DFT results

Au<sub>8</sub>ZrHf [P4/m, #83] was studied in r²SCAN+rVV10 (remark: doubtful), where its density of states within about 0.2 eV of the Fermi level equals 0.328 states/eV per atom.

α-Cr<sub>2</sub>Zr was studied in OFR2, where its density of states within about 0.2 eV of the Fermi level equals 0.660 states/eV per atom.

Pt<sub>2</sub>Mo [Immm, #71] (uniaxial strain ε = -1% along [010]) was studied in HSEsol+SOC, where its density of states within about 0.2 eV of the Fermi level equals 0.470 states/eV per atom, its mean Fermi velocity equals 6.263 10⁵ m/s, its energy relative to the unstrained cell equals 1.653 meV/atom and its uniaxial stress, positive in tension equals -3.301 GPa.

CuIn<sub>5</sub> [P-3m1, #164] was studied in hybrid DFT (HSE06), where its density of states within about 0.2 eV of the Fermi level equals 0.381 states/eV per atom.

Within hybrid DFT (HSE06), SnCuAuMg [F-43m, #216] is found to have a density of states within about 0.2 eV of the Fermi level of 0.238 states/eV per atom and a mean Fermi velocity of 10.33 10⁵ m/s.

Within DFT (LDA), PdSe<sub>2</sub>F [C222<sub>1</sub>, #20] (uniaxial strain ε = +2% along [100]) is found to have a density of states within about 0.2 eV of the Fermi level of 0.530 states/eV per atom.

Within BEEF-vdW, Zr<sub>2</sub>SSe<sub>2</sub>Te [P3m1, #156] is found to have a density of states within about 0.2 eV of the Fermi level of 0.198 states/eV per atom.

CoNi3 [I4/mmm] was studied in GAM, where its density of states within about 0.2 eV of the Fermi level equals 1.462 states/eV per atom, its mean Fermi velocity equals 2.310 10⁵ m/s, its spin polarisation near the Fermi level equals -80.06 % and its largest spin moment on one atom equals 1.958 μB. As measured, CoNi3 (alloy, Fm-3m) has an ordered moment of 1.9 μB (for Co, neutron diffuse scattering).